ZrHfPb₂S₆ [Pmm2, no. 25], keeping the Pb₂HfTiS₆ lattice by DFT-LDA => calculated direct band gap 1.178 eV
In4GaAs2Sb3 [R3m], +1% biaxial strain in the (001) plane by DFT (PBE) => strain energy per atom 1.530 meV atom⁻¹, average in-plane normal stress (+ tensile, − compressive) 0.794 GPa
Mo₂SSeTe₂ [P3m1, no. 156], biaxially strained by -1% in the (0001) plane by rev-vdW-DF2 => volume per atom 22 Å³/atom
Bi₂SeTe₂, sheet by r2SCAN meta-GGA => calculated band gap 1.4 eV
AuTlO2 [R-3m] by DFT (PBE) => volume per atom 15 Å³/atom
Ta₂LaKO₆ [P4/mmm, no. 123] by MACE-MPA-0 (machine-learned potential) (remark: without LO-TO splitting) => highest-frequency Γ mode without LO–TO splitting 596 cm⁻¹
In₃PAsBi [Pm, no. 6] by DFT (PBE) => volume per atom 32 Å³/atom
TiSi [Cmmm] by DFT-LDA => DOS near EF (about ±0.2 eV) 0.524 states/eV per atom, mean Fermi velocity ⟨vF⟩ 4.513 10⁵ m/s, Hill-averaged shear modulus GH 63.90 GPa, Hill Young's modulus EH 168.0 GPa, Poisson's ratio (Voigt–Reuss–Hill average) 0.315, longitudinal sound speed in the polycrystalline material 7.188 km/s; vs measured: TiSi (Pnma): Young's modulus = 264 GPa (polycrystal, nanoindentation at 50 mN)
ordered In₀.₅Al₀.₅Sb [P3m1, no. 156] by DFT-LDA => calculated direct band gap 0.524 eV
EuTiO3 [Pm-3m], +2.4% biaxial strain in the (110) plane by DFT (PBEsol) => theoretical density 6.845 g/cm³, mean distance to the closest neighbouring atom 2.104 Å, shortest Ti–neighbor distance in the first coordination shell 1.946 Å, distance from titanium to the furthest atom in its first coordination sphere 1.986 Å, out-of-plane strain ε⊥ for the (110) orientation -1.751 %; vs measured: unstrained EuTiO3 (perovskite type, Pm-3m): density = 6.952 g/cm³ (X-ray cell volume)
SnGeSi₄N₈ [Pm, no. 6] by DFT (PBE) => lattice constant a 7.884 Å, lattice parameter b 3.033 Å, lattice parameter c 8.010 Å, theoretical density 4.136 g/cm³, mean distance to the closest neighbouring atom 1.769 Å, lattice angle β of the conventional cell 119.4 °
carbon (C) [Fd3̄m, no. 227], biaxially strained by -1.5% in the (001) plane by PBEsol+D3 => effective mass of electrons 0.39 m0; vs measured: unstrained C (diamond, Fd-3m): electron mass = 0.386 m_e (single crystal, conductivity, time-resolved cyclotron resonance)
GaMo₂C MAX phase [P6₃/mmc, no. 194], [11̄00] axis strained uniaxially by -1.6% by DFT (PBEsol) => average Poisson strain 0.448 %
ZrMoO5 [Pm], -2% biaxial strain in the (010) plane by DFT (PBEsol) => lattice constant a 3.844 Å, lattice parameter b 3.773 Å, lattice parameter c 6.347 Å, theoretical density 4.862 g/cm³, mean distance to the closest neighbouring atom 1.875 Å, shortest O–neighbor distance in the first coordination shell 1.754 Å
wurtzite cadmium telluride [P6₃mc, no. 186], [11̄00] axis strained uniaxially by -0.5% by DFT-LDA => volume per atom 34 Å³/atom; vs measured: unstrained CdTe (F-43m): volume = 34.01 Å³/atom (diffraction)
HfSiO4 [I41md] by DFT (PBE) => theoretical density 7.191 g/cm³, mean distance to the closest neighbouring atom 1.819 Å, lattice constant a 6.453 Å, lattice parameter c 6.002 Å, average nearest-neighbor distance at the 6-coordinate Hf site 2.067 Å; vs measured: HfSiO4 (tetragonal, I41/amd): density = 7 g/cm³ (298 K)